crystal & space group & case & method & remark & result & expt. \\
\hline
PbFeO2 & P4/mmm & - & SevenNet-l3i5 (machine-learned potential) & doubtful: it relaxed to a cell whose proportions differ from the given one's by over 8% & shear modulus (Hill average) 32.23 GPa; Young's modulus (Hill average) 88.74 GPa; elastic constant C11 196.8 GPa; elastic constant C12 154.8 GPa; elastic constant C13 79.65 GPa; elastic constant C33 129.1 GPa & - \\
AuFeOS & R3m, rhombohedral & +2.4% (0001) biaxial strain, out-of-plane dimension fixed & DFT (r2SCAN) & - & largest spin moment on one atom 2.046 μB & - \\
Ru$_2$Ge$_3$ & P$\bar{4}$c2, tetragonal & - & DFT (r2SCAN) & - & energy of formation -0.33 eV per atom & - \\
wurtzite GaN & P6$_3$mc, hexagonal & - & GW (G0W0 from PBEsol) & - & calculated band gap 3.16 eV & band gap = 3.39 eV (2H, direct) \\
hexagonal close-packed Na & - & - & MACE-MPA-0 (machine-learned potential) & - & lowest optical phonon at the zone centre (negative if imaginary) 55.59 cm⁻¹ & - \\
PbAl2ZrO6 & P4/mmm & - & DFT (PBE) & - & volume 10.5 Å³ per atom & - \\
rutile GeO$_2$ & P4$_2$/mnm, tetragonal & at p = 8 GPa & MACE-MPA-0 (machine-learned potential) & - & volume 9.4 Å³ per atom & GeO2 (P42/mnm) at ambient pressure: volume = 9.26 Å³/atom (diffraction) \\
ordered NbS$_{1.5}$Se$_{0.5}$ & P3m1, trigonal & - & DFT (LDA) & - & density of states within about 0.2 eV of the Fermi level 0.897 states/eV per atom & - \\
Ba2Hf2Se3Te3 & P-6m2 & at 3 GPa & DFT (PBE) & - & density of states within about 0.2 eV of the Fermi level 0.295 states/eV per atom & - \\
B$_2$NP & P$\bar{6}$m2, hexagonal & - & rev-vdW-DF2 & - & energy of formation 0.11 eV per atom & - \\
GeSi$_2$N$_4$ & Cc, monoclinic & -1.6% strain applied along the [010] axis & GFN1-xTB (tight binding) & - & energy relative to the unstrained cell 2.047 meV/atom; uniaxial stress, positive in tension -3.746 GPa & - \\
GdAgS$_2$ & R3m, rhombohedral & under biaxial strain of -2.4% in the (0001) plane & MACE-MPA-0 (machine-learned potential) & - & energy relative to the unstrained cell 8.558 meV/atom; mean in-plane stress, positive in tension -2.215 GPa & - \\
In$_4$P$_3$Cl$_3$ & P$\bar{1}$, triclinic & under biaxial strain of +1% in the (001) plane & optB88-vdW & - & volume 26.1 Å³ per atom & - \\
LaScTaNbO$_8$ & P2, monoclinic & - & MACE-MPA-0 (machine-learned potential) & - & energy of formation -3.27 eV per atom & - \\
hcp Ag & - & - & DFT (PBEsol) & - & density of states within about 0.2 eV of the Fermi level 0.294 states/eV per atom; mean Fermi velocity 13.07 10⁵ m/s & - \\
Ni$_2$Cu$_3$Al & Pm, monoclinic & - & PET-OMat-S (machine-learned potential) & - & energy of formation -0.06 eV per atom & - \\